BeSO4 in I-4 / revPBE / E_f -1.67 eV atom⁻¹; vs measured: formation enthalpy = -288.05 kcal/mol (α, 298 K)
jeppeite (K2Ti6O13) / MS2 / E_f -3.06 eV atom⁻¹
Ni3Ti-type HfPd3 / PBE / E_f -0.87 eV atom⁻¹; vs measured: formation enthalpy = -354 kJ/mol, or -0.9172 eV/atom (powder, direct synthesis calorimetry)
Na3VB6O13 in P212121 / rev-vdW-DF2 / E_f -2.48 eV atom⁻¹